crystal  symmetry  system  functional  remark  result  expt.
Cu2CaSiS4  I-42m, no. 121  -  DFT-r2SCAN  doubtful  c-axis lattice parameter 9.075 angstrom  -
PtRh2  Immm, no. 71  -  MS1  -  electronic DOS in a window of about ±0.2 eV centered on the Fermi energy 1.388 states/eV per atom; average electron speed at the Fermi level 4.469 10⁵ m/s; isotropically averaged Drude plasma energy 8.960 eV; bulk resistivity × MFP, directional mean 3.624 10⁻¹⁶ Ω m²  -
Au2ScYGe2  P3m1, no. 156  +1.6% biaxial strain in the (0001) plane  MS-B86bl  -  elastic strain energy 7.725 meV per atom; avg. in-plane stress (+ = tension) 4.093 GPa  -
Cu2SrO3  Pmmn, no. 59  -  HSE12s  -  computed bandgap energy 0.0 eV  -
TiIr  Cmmm  -  optB88-vdW  -  electronic DOS in a window of about ±0.4 eV centered on the Fermi energy 0.824 states/eV per atom  -
CrNb2  I4/mcm, no. 140  -  DFT-r2SCAN  -  frequency of the lowest Γ-point optical mode (negative values denote imaginary frequencies) -90.45 cm-1  -
InGaMgO4  R3m  -  GW (G0W0@r²SCAN)  -  computed minimum direct energy gap 4.038 eV  -
Mn2CaNAs  Cmcm, no. 63  -  DFT-PBEsol  not the ground state  net magnetization 0.5 μB/atom  -
Zr2Hf2CN3  Pmmm, no. 47  -  DFT-r2SCAN  -  E_form -1.8 eV per atom  -
SnW3Se4Te4  Pmm2, no. 25  -  r²SCAN+rVV10  -  electronic DOS in a window of about ±0.4 eV centered on the Fermi energy 0.262 states/eV per atom  -
MgHg4O5  I4/m  on the lattice of MgCd4O5  DFT (LDA)  -  computed bandgap energy 0.0 eV  -
wolframite indium niobate  -  -  DFT-r2SCAN  -  average electronic part of the relative permittivity 4.836; n_avg (long-wavelength limit, mean over directions) 2.199  -
CuAuPtTi  I-4m2, no. 119  -  DFT-r2SCAN  -  E_form -0.5 eV per atom  -
Sn2ZnCuO6  R3, no. 146  -  AM05  -  computed bandgap energy 0.0 eV  -
OsCs2O2F4  C2/m, no. 12  -  r²SCAN+D3(BJ)-ATM  -  E_form -2.3 eV per atom  -
Sc3Ag2LiO6  C2/m, no. 12  -  optB88-vdW  -  computed bandgap energy 2.8 eV  -
rock salt titanium carbide  Fm-3m, no. 225  +0.5% uniaxial strain along [110]  DFT-HSE06  without LO-TO splitting  highest Γ-point phonon frequency 528 cm-1  -
ordered Cd0.2Zn0.8S0.6Te0.4  R3m, no. 160  -1.5% biaxial strain in the (11-20) plane  HISS  -  computed bandgap energy 1.7 eV  -
AgBS2  I-42d, no. 122  -3% biaxial strain in the (001) plane  HSE06+BSE  -  refractive index at λ = 589 nm from the Bethe–Salpeter equation 2.853  -
ordered Al1.5Ga0.5NAs  Amm2, no. 38  -  DFT-HSE06  -  atomic volume 16 Å³ per atom  -
AuRh  P4/mmm, no. 123  -  LDA (VWN)  -  net magnetization 0.0 μB/atom  -
MgCd2Hg2Te5  Imm2  -  DFT-PBEsol  doubtful  lattice thermal conductivity at 300 K, averaged over x, y and z 1.335 W/(m K)  -
Sn2GaCuBa  I4mm, no. 107  -  DFT-HSE06  -  E_form -0.5 eV per atom  -
NaHf2N3  P-3m1  +1% biaxial strain in the (0001) plane  DFT-PBEsol  -  frequency of the lowest Γ-point optical mode (negative values denote imaginary frequencies) 69.95 cm-1  -
TeAsI  P3m1  -  AFQMC  -  cohesive energy of the solid 2.347 eV per atom  -
SrTa2O6  C2/m  +1.2% shear strain between [100] and [010]  DFT-HSE06  -  computed bandgap energy 5.8 eV  unstrained SrTa2O6 (Pnma): band gap 4.4 eV (powder, diffuse-reflection absorption spectroscopy)
Cu2Ba2O3  C2/m, no. 12  -  AK13  doubtful  hole conductivity effective mass (directional harmonic mean) 3.887 m_e  -
ThLi2Rb2O4  C2/m, no. 12  +2.25% biaxial strain in the (010) plane, other dimensions held  HSE06+BSE  -  refractive index at λ = 589 nm from the Bethe–Salpeter equation 1.911  -
Al5Ti  C2/m, no. 12  on the lattice of NiAl5  DFT-PBEsol  -  computed bandgap energy 0.0 eV  -
AlMg2Li3Y3La3  Imm2, no. 44  -  DFT-r2SCAN  -  E_form -0.1 eV per atom  -
LiRu2W  Fm-3m, no. 225  -  DFT (LDA)  -  E_form 0.0 eV per atom  -
Cu3Mg2As  R-3m, no. 166  -  r²SCAN+D3(BJ)-ATM  -  atomic volume 15 Å³ per atom  -